Simulation summary

[DFT (PBEsol)] Y2ScIn3Se6 in No. 12, calcium substitutional on yttrium (Ca_Y), sublattice concentration 1/6 (remark: doubtful): substitution energy = 0.57 eV
[HSE06 hybrid DFT] CsRbPdH2 in No. 63: Debye characteristic temperature from elastic data = 135.4 K
[DFT (PBEsol)] SrZnC2N4 in No. 11, neutral vacant strontium site (Va_Sr), 32-site supercell, all Δμ = 0 relative to the elemental phases: energy of formation = 7.79 eV
[r2SCAN meta-GGA] Ti3FeAl3Si2 in No. 157, neutral vacant silicon site (Va_Si), calculated in a cell of 27 atoms: mean radial displacement of the defect's first coordination shell (positive outward) = -0.021 Å, maximum host-atom displacement Δr_max = 0.191 Å
[PET-MAD-S 1.6 (machine-learned potential)] HfTi2Sb in Cmcm, (001) surface, 7.8 Å film: specific surface energy = 1.88 J m⁻²
[r2SCAN+SOC] Sc3NiGa2Al3 in No. 157, cadmium substitutional on gallium (Cd_Ga), sublattice concentration 1/6: substitution energy = 1.37 eV
[DFT (PBEsol)] Sr2MgIr4Sb3 in No. 115, lead substitutional on antimony (Pb_Sb) (5-fold site), sublattice concentration 1/12: substitution energy = 1.19 eV
[DFT (PBEsol)] La4Ru4AlGa in No. 5: polycrystalline longitudinal sound velocity = 3.912 km s⁻¹, polycrystalline shear wave velocity = 1.664 km s⁻¹, Debye characteristic temperature from elastic data = 202.3 K
[LDA+U] CoTeMoO6 in No. 18 (remark: not the ground state): maximum atom-resolved spin moment = 2.630 Bohr magnetons [experiment: ordered moment = 3.444 μB (single crystal, for Co, 5 K, single-crystal neutron diffraction)]
[r2SCAN meta-GGA] Sr3Au2Sn2(001) surface in No. 12, 7.6 Å thick: calculated energy gap = 0.00 eV
[HSEsol] AgSO4(100) surface in No. 82, 11.7 Å thick: calculated energy gap = 0.00 eV
[HISS] AuO(110) surface in No. 14, 14.0 Å thick: IP = 7.07 eV
[HSE06 hybrid DFT] double perovskite In2MnNiO6(010) surface, 5.3 Å thick: mean nearest-neighbor separation = 1.913 Å, film thickness t from the outermost nuclear positions = 4.795 Å, shortest nearest-neighbor distance = 1.781 Å
[HSE06 hybrid DFT] K4AgCl5(100) surface in No. 79, 14.3 Å thick: mean nearest-neighbor separation = 2.874 Å, film thickness t from the outermost nuclear positions = 13.95 Å, shortest nearest-neighbor distance = 2.601 Å
[HSE06 hybrid DFT] Pd6AuSb2 in No. 12, neutral vacant palladium site (Va_Pd) (next to 1 Au, 8 Pd and 3 Sb), calculated in a cell of 36 atoms: electronic DOS in a window of about ±0.4 eV centered on the Fermi energy = 0.342 states/eV per atom
[r2SCAN+SOC] Ba2CN2I2(010) surface in No. 12, 11.9 Å thick (remark: doubtful: it includes the strain energy of another functional's geometry): specific surface energy = 0.28 J m⁻²
[HSE06 hybrid DFT] Li2MnSnSe4 in No. 82, neutral vacant selenium site (Va_Se), calculated in a cell of 32 atoms: calculated widest gap in the density of states around EF = 2.197 eV, calculated highest occupied to lowest unoccupied eigenvalue gap = 2.197 eV, total spin moment per cell = 0.000 Bohr magnetons, maximum atom-resolved spin moment = 4.495 Bohr magnetons [experiment: undoped Li2MnSnSe4 (orthorhombic): band gap = 2.03 eV]
[DFT (PBEsol)] MnGaGe(001) surface in No. 139, 11.5 Å thick: specific surface energy = 1.33 J m⁻²
[HSE06 hybrid DFT] Hf2Ti2NiPd in No. 31 (remark: doubtful: it includes the strain energy of another functional's geometry): mixing enthalpy with respect to Pnma HfTiNi and Pnma HfTiPd = 9.022 meV atom⁻¹
[r2SCAN meta-GGA] Ga2SSe2 in I41md, neutral S interstitial, 50-atom cell, from the pure elements: energy of formation = 0.37 eV
[PET-OMAD-S (machine-learned potential)] cubic TiAl3, niobium substitutional on aluminum (Nb_Al), sublattice concentration 1/24: substitution energy = -0.06 eV
[DFT-LDA] YRhPO in P4/nmm, (100) surface, 5.9 Å film: electronic DOS in a window of about ±0.2 eV centered on the Fermi energy = 0.526 states/eV per atom
[r2SCAN meta-GGA] Ba2LaRuO6 in R-3, Sc substituting for Ba, 1 in 6 (remark: not the ground state; doubtful: a label or description may not fit the structure that was computed): average distance from the dopant site to its 9 nearest neighbors = 2.554 Å
[HSE06+D3(BJ)] Hf4S2Se5Te in No. 156, neutral vacant sulfur site (Va_S) (site 1 of 2), calculated in a cell of 48 atoms: electronic DOS in a window of about ±0.4 eV centered on the Fermi energy = 0.162 states/eV per atom
[DFT (PBEsol)] KFeAgF6 in No. 5, neutral vacant fluorine site (Va_F) (site 1 of 3), calculated in a cell of 27 atoms: total spin moment per cell = 13 Bohr magnetons, maximum atom-resolved spin moment = 3.817 Bohr magnetons
[r2SCAN meta-GGA] chalcopyrite CdGeAs2, iron substitutional on cadmium (Fe_Cd), sublattice concentration 1/8 (remark: doubtful): substitution energy = 0.92 eV
[DFT (PBEsol)] LaScAgGa, thin film exposing the (110) face, thickness ≈ 13 Å, In substituted for the outermost Ga: electronic DOS in a window of about ±0.2 eV centered on the Fermi energy = 0.929 states/eV per atom
[PBEsol+SOC] MgCe in No. 221 (remark: doubtful): magnetization M = 0.19 μB per atom
[PET-OMat-S (machine-learned potential)] Cd4Hg3Te7 in R3m, Mn substituting for Cd (site 3 of 4), 1 in 12: substitution energy = 0.64 eV
[DFT (PBEsol)] FeIr3 in No. 221, antimony substitutional on iron (Sb_Fe), sublattice concentration 1/8 (remark: doubtful): electronic DOS in a window of about ±0.4 eV centered on the Fermi energy = 1.114 states/eV per atom, spin polarization around the Fermi energy = 8.91 %, total spin moment per cell = 2.556 Bohr magnetons, maximum atom-resolved spin moment = 2.405 Bohr magnetons
[HSE06 hybrid DFT] CoPt in No. 129 (remark: doubtful: the cells may be in different spin or electronic states, so their differences needn't come from the stated change): electronic DOS in a window of about ±0.2 eV centered on the Fermi energy = 0.659 states/eV per atom, spin polarization around the Fermi energy = -66.39 %, maximum atom-resolved spin moment = 2.280 Bohr magnetons [experiment: CoPt (P4/mmm): ordered moment = 1.7 μB (for Co, on a powder)]
[DFT (PBEsol)] La5NO2Se4 in No. 12: mean atomic volume = 23.0 Å^3/atom